Simulation summary

PBEsol predicts that a (11-20) slab of Ti4CuGaN2 (P-6m2) (4.4 Å thick film) has a work function Φ of 3.53 eV. HSE06 predicts that rhodium incorporated on the copper sublattice (Rh(Cu)) in 3R delafossite YCuO2 (1-in-7 replacement) has a calculated largest spacing between adjacent energy levels near the Fermi level of 2.138 eV, a calculated ε(lowest unoccupied) − ε(highest occupied) of 2.138 eV, a net spin magnetic moment per cell of 2 μ_B and a maximum local spin moment of 1.414 μ_B. As measured, undoped YCuO2 (phase not stated) has an optical gap of 3.5 eV. r2SCAN predicts that a (001) slab of AgBS2 (P2_1) (14.2 Å thick film) (remark: doubtful: this method may have relaxed the cell to another structure than the given one) has a surface energy γ of 0.33 J m-2. r2SCAN gives CoPO4 (Pnma) (remark: not the ground state) a maximum local spin moment of 3.027 μ_B. Measurements on it find an ordered moment of 3.1 μB (for Co, neutron powder diffraction). PBEsol predicts that a (110) slab of RhNiCuZn (F-43m) (8.2 Å thick film) has a magnetic moment of 0.16 μB per atom. HISS gives Cs4RuO4 (I4/m) (remark: not the ground state) a maximum local spin moment of 1.233 μ_B. r2SCAN predicts that germanium incorporated on the phosphorus sublattice (Ge(P)) (site 4 of 4) in In2GaP3 (Pmm2) (1-in-12 replacement) has a unit cell dimension a of 4.024 Å, a b of 12.25 Å, a lattice parameter c of 5.842 Å, a mean dopant-site bond length (CN = 4) of 2.588 Å and a relative change in mean atomic volume of 0.891 %. HSE06 gives a (010) slab of BeZn2S3 (Imm2) (21.9 Å thick film) a calculated min. direct gap of 4.032 eV.